| compound | space group | case | measured | functional | remark | work function [eV] |
|---|---|---|---|---|---|---|
| L12 Ag3Mg | - | (111) face, 7.2 Å thick layer | - | GGA-PBE | doubtful: the k-mesh, or the interpolation on it, may be too coarse | 4.22 |
| monoclinic ordered NiGe0.5Si0.5 | P21/m, No. 11 | (010) face, 8.4 Å thick layer | - | GGA-PBEsol | - | 4.77 |
| HfSeTe | P-3m1 | sheet, 1 layer | - | GGA-PBE | doubtful | 4.78 |
| BiIn | - | (100)-oriented film, ca. 7 Å thick, outermost bismuth exchanged for arsenic | - | GGA-PBE | - | 4.39 |
| trigonal C3Hf2Zr | P-3m1, No. 164 | (10-10) face, 5.7 Å thick layer | - | GGA-PBEsol | - | 4.10 |
| B20 NiSi | P213 | (001) surface, 11.3 Å film | NiSi (Pnma): work function 4.84 eV | PW91 | - | 4.62 |
| Sn2Se3S | - | V substituting for Sn (next to 6 Se) in a sheet, 1 in 12 | - | GGA-PBEsol | - | 6.14 |
| TiSe | Pnma | (001) surface, 9.3 Å film | - | GGA-PBEsol | - | 4.04 |
| graphite (C) | P63/mmc | sheet, 3 layers | C (graphene, P63/mmc): work function 4.5 eV (monolayer, UPS) | HSE06 | - | 4.32 |
| HfZrN2 | I41/amd | (001) surface, 4.5 Å film | - | vdW-DF-cx | - | 2.10 |
| MoReNi4 | C2/m | (100) surface, 15.3 Å film | - | GGA-PBEsol | - | 4.69 |
| monoclinic HfPtS2Te2 | Pm, No. 6 | nanosheet, 1-layer slab | - | PBE+D3(BJ) | doubtful | 4.48 |
| monoclinic Hf3S2Se2Te2 | C2/m, No. 12 | nanosheet, 2-layer slab | - | rev-vdW-DF2 | - | 5.13 |
| eta-AuSn4 | Ccce, No. 68 | (001) face, 13.1 Å thick layer | - | optB88-vdW | - | 4.46 |
| orthorhombic CN2Ti3 | Cmmm, No. 65 | (010) face, 12.7 Å thick layer | - | rev-vdW-DF2 | - | 3.73 |
| MoWTe4 | - | sheet | - | revPBE | - | 4.30 |
| TiMoN2 | P-3m1 | (10-10) surface, 12.2 Å film | - | rVV10 | - | 4.44 |
| rutile O2V | - | (001) face, 7.1 Å thick layer | O2V (P21/c): work function 4.81 eV | r²SCAN | - | 5.22 |
| orthorhombic Mo2Si6W | C222, No. 21 | (001) face, 6.6 Å thick layer | - | GGA-PBEsol | - | 4.32 |
| orthorhombic Ge2NiPd | Pmn21, No. 31 | (100) face, 7.0 Å thick layer | - | GGA-PBEsol | - | 4.60 |
| tetragonal FeMnV2 | P4/mmm, No. 123 | (110) face, 6.0 Å thick layer | - | r²SCAN | doubtful | 4.51 |
| hexagonal CrP | P63/mmc, No. 194 | (11-20) face, 7.6 Å thick layer | - | LDA | doubtful | 4.85 |
| bcc Fe | Im-3m, No. 229 | (001) face, 14.2 Å thick layer | work function 4.67 eV ((001) face) | GGA-PBEsol | - | 3.99 |
| hexagonal AuGeSc | P63mc, No. 186 | (11-20) face, 4.4 Å thick layer | - | GGA-PBE | - | 4.30 |
| tetragonal Ta2V | I4/mmm, No. 139 | (110) face, 11.2 Å thick layer | - | vdW-DF-cx | - | 4.86 |
| CrSi2 | P6422 | (0001) surface, 6.3 Å film | CrSi2 (P6222): work function 3.9 eV (approximate mid-value of reported values) | r²SCAN | - | 4.17 |
| monoclinic C3Si2 | C2/m, No. 12 | (001) face, 16.9 Å thick layer | - | LDA | - | 5.45 |
| alpha-Ge2Mo | - | (001) face, 17.1 Å thick layer | - | PW91 | - | 3.70 |
| t-Te | - | (0001) face, 8.0 Å thick layer | Te (A8, P3121): work function 4.73 eV (thermionic) | r²SCAN | - | 4.72 |
| orthorhombic Sn | Imma, No. 74 | (100) face, 11.5 Å thick layer | Sn (I41/amd): work function 4.4 eV ((100) face) | GGA-PBE | - | 3.96 |
| BiSb3Se4Te2 | - | neutral Sb vacancy (site 3 of 3) in a sheet, 20-atom cell | - | GGA-PBEsol | doubtful | 5.60 |
| PtNi2 | I4/mmm | (110) surface, 5.6 Å film | - | GGA-PBEsol | - | 5.32 |